Computed values

PET-OMat-S (machine-learned potential) predicts that CuLaSTe (R-3m) has a lowest optical phonon frequency at Γ (imaginary shown as negative) of 29.82 cm-1.
r²SCAN+D3(BJ) predicts that C31H16Br2N9 (P-1) (at 1.5 GPa) (remark: without LO-TO splitting) has a highest optical phonon frequency at Γ of 3294 cm-1.
optB86b-vdW predicts that AsLa4PTe2 (Pmm2) (-1% biaxial strain parallel to (001)) has a DOS within ~0.2 eV of EF of 0.380 states/eV per atom.
HSE06+D3 predicts that C14H8Fe2N6O4S4 (P-1) (at 2 GPa) has a volume of 12 Å^3/atom. Measurements on C14H8Fe2N6O4S4 (P-1) at ambient pressure find a volume of 12.81 Å³/atom (273 K, diffraction).
DFT-PBEsol predicts that Na2ZnBr4 (Cmmm) has a volume of 28 Å^3/atom. As measured, Na2ZnBr4 (Pnma) has a volume of 29.81 Å³/atom (diffraction).
hybrid DFT (HSE06) gives V4W (I4/m) a formation enthalpy of 0.0 eV atom⁻¹.
WC predicts that Al2C2NbZr3 (P3m1) has a formation enthalpy of -0.7 eV atom⁻¹.
DFT-PBEsol gives BaO12Sc2Te4 (P-1) ([100] axis strained uniaxially by -1.2%) an onset of the high-absorption region (α ≥ 10/μm) of 3.663 eV, a spectral reflectance at 589 nm of 14.78 %, a refractive index n (λ = 589 nm) of 2.249, a 589 nm extinction coefficient of 0.000, a refractive index n (λ = 193 nm) of 1.969 and a 193 nm extinction coefficient of 1.373.
DFT (r2SCAN) gives AsAuSr (P-6m2) (at 0.5 GPa) a unit cell dimension a of 4.472 Å, a cell length c of 12.81 Å, a mass density of 8.070 g/cc, an average nearest-neighbour interatomic distance of 2.830 Å, a minimum first-shell distance around Sr of 3.322 Å and a largest Sr–ligand distance in the first coordination shell of 3.387 Å.
hybrid DFT (HSE06) gives MAX-phase GaNTi2 ([0001] axis strained uniaxially by +2.25%) a volume of 13 Å^3/atom.
MACE-MPA-0 (machine-learned potential) predicts that ordered HgS0.5Se0.5 (Pmmn) (remark: without LO-TO splitting) has a highest optical phonon frequency at Γ of 192 cm-1.
DFT-PBEsol gives Fe7Ni2 (P-3m1) (+3.6% biaxial strain in the (0001) plane) a strain energy per atom of 35.68 meV atom⁻¹ and an average in-plane stress (tensile positive) of 13.73 GPa.
DFT (r2SCAN) predicts that PbSnTe2 (P4/mmm) (-0.75% biaxial strain in the (001) plane) has a strain energy per atom of 1.599 meV atom⁻¹ and an average in-plane stress (tensile positive) of -1.011 GPa.
HSE03 predicts that BiGeScSe2Y3 (Pm) has a volume of 25 Å^3/atom.
DFT (r2SCAN) gives HgK4P2 (R-3m) (+1% biaxial strain parallel to (11-20)) (remark: doubtful) a reciprocal of the direction-averaged inverse hole effective mass of 2.436 m0.
hybrid DFT (HSE06) predicts that ordered Mg0.25Zn0.75Se (P-43m) has a formation enthalpy of -1.0 eV atom⁻¹.
PET-OMAD-S (machine-learned potential) gives AlAuCu2 (P21/m) a bulk modulus B of 134 GPa.
DFT-PBEsol gives Ca3ZnO4 (Amm2) a theoretical band gap of 2.3 eV.
DFT (r2SCAN) predicts that Lu3O6Sc (R-3) has an electron effective mass m* of 0.47 m0.
LC-ωPBE gives C7H9NO6S (P-1) (at 0.5 GPa) a theoretical band gap of 9.3 eV.
DFT-PBEsol gives IrCoPb2 (P4/mmm) a DOS within ~0.2 eV of EF of 0.852 states/eV per atom, a mean Fermi velocity ⟨vF⟩ of 3.074 10⁵ m/s, a spin polarization P close to the Fermi level of -31.20 % and a largest local magnetic moment (spin contribution) of 1.253 μ_B.
DFT-PBEsol predicts that Se2Sn3Te (P2/m) has a formation enthalpy of -0.4 eV atom⁻¹.
DFT (r2SCAN) predicts that AuInNi2 (P42/mmc) has a formation enthalpy of 0.0 eV atom⁻¹.
DFT (r2SCAN) gives Cs2NiIClBr2 (Pm) a ΘD (elastic) of 119.9 K.